First-principles data

1. Ti$_2$HgCl$_4$ in C2/m, under an applied pressure of 0.5 GPa: LDA (remark: without LO-TO splitting) maximum zone-center phonon frequency (no LO-TO splitting) 425 1/cm
2. NbRhCu$_4$ in F$\bar{4}$3m, under an applied pressure of 3 GPa: HSE12 (remark: without LO-TO splitting) maximum zone-center phonon frequency (no LO-TO splitting) 391 1/cm
3. MgB2GeN4 in I-42m: PBEsol+D3(BJ)-ATM (remark: without LO-TO splitting) maximum zone-center phonon frequency (no LO-TO splitting) 932 1/cm
4. CrS (chromium(II) sulfide) in P6$_3$/mmc: BLYP (remark: not the ground state; doubtful; without LO-TO splitting) maximum zone-center phonon frequency (no LO-TO splitting) 258 1/cm
5. BeCu$_2$SnTe$_4$ in I$\bar{4}$, uniaxially strained by -2.4% along [100], zero transverse strain: MACE-MPA-0 (machine-learned potential) (remark: without LO-TO splitting) maximum zone-center phonon frequency (no LO-TO splitting) 453 1/cm
6. Mg$_2$SnGeN$_4$ in I$\bar{4}$: HSE06 (remark: without LO-TO splitting) maximum zone-center phonon frequency (no LO-TO splitting) 732 1/cm
7. SiS$_2$ (silicon disulfide) in Pna2$_1$, biaxial ε$_∥$ = -0.75%, (001) plane: r²SCAN (remark: without LO-TO splitting) maximum zone-center phonon frequency (no LO-TO splitting) 574 1/cm; vs expt.: unstrained SiS2 (bulk chain structure of edge-sharing tetrahedra, Ibam): highest zone-centre phonon = 630 cm⁻¹ (Raman)
8. Ti$_3$Mo$_2$Co in P4/mmm: r²SCAN (remark: without LO-TO splitting) maximum zone-center phonon frequency (no LO-TO splitting) 304 1/cm
9. ZnAl$_4$P$_4$S in R3m: HSE06 (remark: without LO-TO splitting) maximum zone-center phonon frequency (no LO-TO splitting) 487 1/cm
10. CaGe4O9 in C2: rigid-ion Morse (force field) (remark: without LO-TO splitting) maximum zone-center phonon frequency (no LO-TO splitting) 994 1/cm
11. Rb$_2$CdF$_2$Cl$_2$ in I4/mmm: HSE06 (remark: without LO-TO splitting) maximum zone-center phonon frequency (no LO-TO splitting) 288 1/cm
12. Ge$_7$C in Amm2: HSE12 (remark: without LO-TO splitting) maximum zone-center phonon frequency (no LO-TO splitting) 568 1/cm